- Mo2F5 (C2/c): PBE (remark: not the ground state) atomic volume 16.3 A^3/atom
- tetragonal LiInO2, (001) plane strained biaxially by -1.2%: AM05 atomic volume 11.2 A^3/atom
- AuGaPAs (R3m): PBE atomic volume 22.6 A^3/atom
- Al4TeSe2S (P3m1): LDA atomic volume 24.4 A^3/atom
- LaFeSb3 (Pbcm): PBE atomic volume 24.7 A^3/atom
- Sr4Cd4Pb3Te3 (Cm), (001) plane strained biaxially by -3%: PBE atomic volume 33.1 A^3/atom
- KBi2 (Fd-3m), (001) plane strained biaxially by +1.2%: PET-MAD-S 1.6 (machine-learned potential) atomic volume 36.3 A^3/atom
- Rb2CO3 (P63/mcm): PBEsol atomic volume 17.0 A^3/atom; vs measured: Rb2CO3 (P21/c): volume = 17.98 Å³/atom (diffraction)
- B2 RuAl (Pm-3m), (001) plane strained biaxially by -2%: MACE-MPA-0 (machine-learned potential) atomic volume 13.3 A^3/atom; vs measured: unstrained RuAl (Pm-3m): volume = 13.39 Å³/atom (diffraction)
- PdMnTe2Se2 (P2/m): LDA atomic volume 21.7 A^3/atom
- SrSnN2 (P4/nmm), under 20 GPa pressure: PBEsol atomic volume 14.3 A^3/atom
- C3Si (P63mc): PET-OMat-S (machine-learned potential) atomic volume 8.2 A^3/atom